DFT results

| formula | space group | method | cell volume per atom [Å³ per atom] | observed |
|---|---|---|---|---|
| 1T-TiS2 | - | vdW-DF3-opt2 | 18.6 | volume = 18.96 Å³/atom (diffraction) |
| trigonal ordered Cs0.25Rb0.25K0.5O | P-3m1 | r2SCAN | 20.6 | - |
| monoclinic BaMgB2O5 | C2 | r2SCAN | 13.1 | - |
| TaOIBr | C2/m | r2SCAN+rVV10 | 24.6 | - |
| hexagonal TaWTe4 | P-6m2 | rev-vdW-DF2 | 26.2 | - |
| KZn4As3 | R-3m | r2SCAN+rVV10 | 21.4 | - |
| trigonal Ti6Ru7Sb3 | P3m1 | r2SCAN | 16.4 | - |
| monoclinic CuAlSi2As4 | Pc | r2SCAN | 21.1 | - |
| orthorhombic CaCuGa | Pnma | r2SCAN+rVV10 | 19.1 | - |
| trigonal Li2BeSbH | P3m1 | HSE06 | 16.2 | - |
| rhombohedral RbBiS2 | R-3m | r2SCAN | 28.9 | - |
| triclinic Ta2OTe4Br10 | P-1 | r2SCAN+D4 | 32.0 | volume = 31.20 Å³/atom (diffraction) |
| K2Ga2O(BO3)2 | P321 | r2SCAN+rVV10 | 14.0 | volume = 14.15 Å³/atom (diffraction) |
| alpha-LiIO3 | - | r2SCAN | 13.4 | volume = 13.44 Å³/atom (diffraction) |
| monoclinic LaHgI3Br2 | Pm | r2SCAN+rVV10 | 39.6 | - |
| hexagonal LaNiAsN | P-6m2 | r2SCAN | 16.2 | - |
| cubic TiIr3B | Pm-3m | r2SCAN | 13.6 | - |
| tetragonal CsKO | P4/nmm | r2SCAN | 24.4 | - |
| rhombohedral Li2Si4O9 | R-3 | r2SCAN+rVV10 | 13.7 | - |
| PdAuSb2 | P-3m1 | r2SCAN | 22.3 | - |
| tetragonal TlF | P4/nmm | rev-vdW-DF2 | 23.2 | volume = 21.91 Å³/atom (diffraction) |
| NiAs-type CrSe | - | r2SCAN+rVV10 | 19.0 | volume = 17.97 Å³/atom (diffraction) |
| antiperovskite La3SnC | - | r2SCAN+rVV10 | 28.1 | - |
| tetragonal KLiTe | P4/nmm | HSE06 | 30.0 | volume = 30.12 Å³/atom (diffraction) |
| monoclinic LiBeB2N3 | C2 | PBE | 9.7 | - |
| Sr2Mg2Hg | Immm | r2SCAN | 32.5 | - |
| hexagonal YAlGe | P-6m2 | r2SCAN | 20.7 | YAlGe (Cmcm): volume = 20.31 Å³/atom (diffraction) |
| rhombohedral CdTi2Si2N5 | R-3m | r2SCAN+rVV10 | 11.6 | - |
| rhombohedral LiAl2SbO6 | R3 | HSE06 | 9.4 | - |
| monoclinic HfI2Cl2 | P2/c | HSE06+D3 | 33.1 | - |
| orthorhombic CsHICl | Pbcm | r2SCAN+rVV10 | 35.0 | - |
| As4S4 | C2/c | r2SCAN+D4 | 25.4 | volume = 25.38 Å³/atom (diffraction) |